| crystal | space group | functional | volume per atom [Å³/atom] | expt. |
|---|---|---|---|---|
| Al2MgO4 | Pnma | MACE-MPA-0 (machine-learned potential) | 9.3 | Al2MgO4 (Fd-3m): volume = 9.45 Å³/atom (diffraction) |